Simulation summary

| crystal | symmetry | theory | cell volume per atom [Å3/atom] | lab value |
|---|---|---|---|---|
| IrMg4Pd3 | P4/mmm | DFT-r2SCAN | 15 | - |
| C16H16N4O | P-1 | r2SCAN+rVV10 | 9 | - |
| AlAu2InSr | P4/nmm | DFT-r2SCAN | 23 | - |
| CaCuS2ScSe | Cmcm | DFT-r2SCAN | 20 | - |
| Cs3PbHg2F9 | P-3m1 | DFT-r2SCAN | 20 | - |
| GeN2SnY4 | P-6m2 | DFT-r2SCAN | 20 | - |
| AlInMnS4 | Imma | DFT-r2SCAN | 20 | - |
| BiCaPt4 | F-43m | DFT-r2SCAN | 19 | - |
| NdO2PmS | P3m1 | DFT-r2SCAN | 18 | - |
| Mg8PtSn2 | Immm | DFT-r2SCAN | 21 | - |
| Ag2O2Pd | C2/m | DFT-r2SCAN | 14 | Ag2O2Pd (Immm): volume 13.56 Å³/atom (diffraction) |
| Ca2CoIrO6 | P21/c | r2SCAN+U | 11 | - |
| Cr2Ni9Rh | P4/mmm | DFT-r2SCAN | 11 | - |
| BiHf2 | C2/m | DFT-r2SCAN | 23 | - |
| MgAg3In3 | R-3 | DFT-r2SCAN | 22 | - |
| IrSiZr | P-62m | DFT-r2SCAN | 16 | - |
| CCaI2N2Yb | Cm | r2SCAN+rVV10 | 25 | - |
| O7P2Sb | P21/c | DFT-r2SCAN | 13 | volume 13.17 Å³/atom (diffraction) |
| Sr3Rh4Ge4 | I-43m | DFT-r2SCAN | 21 | - |
| NaTl2GdF6 | I4/m | DFT-r2SCAN | 17 | - |
| N9NbSi2Sr7 | P21/m | DFT-r2SCAN | 16 | - |
| AsGeP | P21 | r2SCAN+rVV10 | 22 | - |
| AsCa2GaGe | P21/m | r2SCAN+rVV10 | 26 | - |
| C36 ThMg2 | P63/mmc | DFT-r2SCAN | 26 | ThMg2 (Fd-3m): volume 26.23 Å³/atom (diffraction) |
| Cr5MoRh6 | P2/m | DFT-r2SCAN | 14 | - |
| Br6GdRb3 | C2 | r2SCAN+rVV10 | 43 | - |
| HS2V | P21/m | r2SCAN+rVV10 | 17 | - |
| Li3MnO6Sb | C2 | r2SCAN+U | 10 | - |
| Cl6InPbRb | P-31c | r2SCAN+rVV10 | 33 | - |
| CrNaNpO6 | C2/c | DFT-r2SCAN | 13 | - |
| Al5BaRh2 | Immm | DFT-r2SCAN | 20 | - |
| Cl4LiMgNa | Imma | DFT-r2SCAN | 22 | - |